DFT results

[Stillinger-Weber (force field)] Zn2SSe in R3m, no. 160: total-energy difference E − E_P3m1 = 1.10 meV/atom
[r²SCAN+D3(BJ)] TiWS3Te in P3m1, no. 156: calculated density = 6.152 g/cc, average nearest-neighbor distance ⟨d_NN⟩ = 2.467 Å, cell length a = 3.387 Å, c-axis lattice parameter = 12.38 Å, average nearest-neighbor distance at the 3-coordinate Ti site = 2.365 Å
[MACE-MPA-0 (machine-learned potential)] InNbSr2O6 in Fm-3m, no. 225: volume = 14 Å3/atom; vs measured: InNbSr2O6 (P21/c): volume = 13.36 Å³/atom (diffraction)
[EAM (force field)] nickel trialuminide in R-3m, no. 166 (remark: doubtful: it relaxed to a cell whose proportions differ from the given one's by over 8%): volume = 15 Å3/atom
[GGA-PBE] anatase TiO2 in I41/amd, at 4 GPa: cell length a = 3.789 Å, c-axis lattice parameter = 9.562 Å, calculated density = 3.864 g/cc, average nearest-neighbor distance ⟨d_NN⟩ = 1.936 Å, d_min(O–first shell) = 1.936 Å, longest O–X distance (X = first-shell neighbor) = 1.992 Å; vs measured: TiO2 (anatase, I41/amd) at ambient pressure: a = 3.78, c = 9.49 Å, density = 3.87 g/cm³ (specific gravity)
[GGA-PBEsol] sodium metagallate in Pna21, no. 33: Debye temperature derived from elastic moduli = 408.1 K
[PBE+D3] Be3Na2S4 in P-6m2, no. 187, +2.4% biaxial strain in the (0001) plane: electron effective mass = 0.59 m_0
[r²SCAN] MoW3O12 in I4mm, no. 107, +0.8% uniaxial strain along [001]: mean lateral strain ε_lat = -0.125 %